Calculated properties

Compound; Symmetry; Case; Method; Remark; Result; experiment
CsCl-type MgRh; No. 221; -; DFT (r2SCAN); -; lattice parameter a 3.0904 Å; a = 3.099 Å (CsCl type, 298 K)
polar orthorhombic (Pca21) HfO2 with N on 6.25% of the anion sites and compensating vacancies on 3.12% of the O sites; -; stress-free, Hf32O58N4 cell; DFT (r2SCAN); not checked against measurements; "lattice parameter a 5.211 Å; b-axis length 5.053 Å; lattice parameter c 5.075 Å"; -
rock salt Al0.67Sc0.33N with B on 12.5% of the cation sites; -; stress-free, one quasi-random Al26Sc16B6N48 cell; r2SCAN+rVV10; not checked against measurements; lattice parameter a 4.229 Å; -
wurtzite ZnO with Se on 8.33% of the anion sites; -; stress-free, Zn48O44Se4 cell; hybrid DFT (HSE06); not checked against measurements; "lattice parameter a 3.310 Å; lattice parameter c 5.321 Å"; -
rock salt GaN with Hf on 18.8% of the cation sites and compensating vacancies on 6.25% of the cation sites; -; stress-free, one quasi-random Ga36Hf9N48 cell; DFT (LDA); not checked against measurements; lattice parameter a 4.276 Å; -
TiO₂ (rutile); -; (110) film at -3% biaxial strain, space group Imma, the ideal rutile cell's axes a ≤ b; DFT-PBEsol; "not checked against measurements; functionals give different space groups"; "lattice parameter a 4.583 Å; cell length b 4.583 Å; c 2.851 Å; cell volume per formula unit 29.89 Å3; maximum absolute deviation of the lattice angles α, β, γ from 90° 3.1 degrees"; -
rock-salt Al₀.₇₅Sc₀.₂₅N with 18.8% Zr substitution and 6.25% compensating cation vacancies (both per cation site); -; stress-free, one quasi-random Al24Sc12Zr9N48 cell; DFT-PBEsol; not checked against measurements; lattice parameter a 4.301 Å; -
Re3N; P-6m2; -; DFT (r2SCAN); -; "lattice parameter a 2.8126 Å; c 7.1315 Å"; a = 2.811, c = 7.154 Å